First-principles data

At the PET-MAD-S 1.6 (machine-learned potential) level, layered α-lithium aluminate shows a volume of 8 Å³ per atom. As measured, LiAlO2 (P41212) has a volume of 10.52 Å³/atom (diffraction). According to PBEsol, alpha-calcium has a volume of 41 Å³ per atom. Measurements on it find a volume of 43.93 Å³/atom (298 K, diffraction). At the PBE level, W2Ag (I4/mmm, tetragonal) shows a volume of 16 Å³ per atom. At the Vashishta (force field) level, zinc-blende InP (F-43m) (+2.4% uniaxial strain along [110]) shows a volume of 25 Å³ per atom. In experiments on unstrained InP (F-43m), the volume is 25.27 Å³/atom (diffraction). At the AM05 level, zinc-blende ZnSe (F-43m) (-1.5% biaxial strain in the (001) plane) shows a volume of 23 Å³ per atom. When unstrained ZnSe (F-43m) is measured, the volume is 22.76 Å³/atom (diffraction). At the LAK level, half-Heusler LuNiSb (F-43m) shows a volume of 21 Å³ per atom. In experiments on it, the volume is 20.04 Å³/atom (diffraction). According to PBEsol, B2NAs (P-4m2, tetragonal) (at 6 GPa) has a volume of 9 Å³ per atom. According to PET-OMAD-S (machine-learned potential), ordered RbBr0.75Cl0.25 (Pm-3m, cubic) has a volume of 39 Å³ per atom. According to LDA, GaBAs2 (P-4m2, tetragonal) has a volume of 18 Å³ per atom. According to MEAM (force field), TiAl (titanium aluminide) (P4/mmm, tetragonal) ((3,3) superlattice) has a volume of 17 Å³ per atom. At the r2SCAN level, Ta2Co (I4/mcm, tetragonal) shows a volume of 15 Å³ per atom. Experimentally, Ta2Co (I4/mcm) has a volume of 15.49 Å³/atom (diffraction). According to Stillinger-Weber (force field), cubic mercury telluride (F-43m, cubic) has a volume of 34 Å³ per atom. Experimentally, it has a volume of 33.50 Å³/atom (diffraction). At the r2SCAN level, TiAl3-type TaGa3 shows a volume of 16 Å³ per atom. In the lab, it shows a volume of 16.05 Å³/atom (diffraction). According to GFN1-xTB (tight binding), ordered Sn0.25Si0.75 (R3m, rhombohedral) has a volume of 24 Å³ per atom. According to PBEsol, InPd2Sb (P-6m2, hexagonal) has a volume of 20 Å³ per atom. At the PBE level, ZrNb2B6 (R-3m, rhombohedral) shows a volume of 10 Å³ per atom. At the PET-MAD-S 1.6 (machine-learned potential) level, HfTa2CN2 (P3m1, trigonal) shows a volume of 11 Å³ per atom. At the PBEsol level, PtS (platinum(II) sulfide) (P42/mmc, tetragonal) (at 3 GPa) shows a volume of 18 Å³ per atom. Measurements on PtS (P42/mmc) at ambient pressure find a volume of 18.36 Å³/atom (diffraction). According to PBEsol, rhombohedral sodium azide (uniaxially strained by +2% along [0001]) has a volume of 15 Å³ per atom. At the PET-OMAD-S (machine-learned potential) level, Y4P3S (Pm-3m, cubic) shows a volume of 22 Å³ per atom. At the PET-OMAD-S (machine-learned potential) level, θ-Al2Cu (I4/mcm) (at 6 GPa) shows a volume of 14 Å³ per atom. As measured, Al2Cu (I4/mcm) at ambient pressure has a volume of 14.96 Å³/atom (diffraction). According to GFN1-xTB (tight binding), AgCl (silver chloride) (P63mc, hexagonal) has a volume of 28 Å³ per atom. Measurements on AgCl (Fm-3m) find a volume of 21.33 Å³/atom (diffraction). According to r2SCAN, AlB2-type yttrium diboride (uniaxially strained by +1% along [11-20]) has a volume of 12 Å³ per atom. Experimentally, unstrained YB2 (P6/mmm) has a volume of 11.98 Å³/atom (diffraction). At the PBEsol level, InGaN2 (R3m) (+3.6% uniaxial strain along [0001]) shows a volume of 14 Å³ per atom.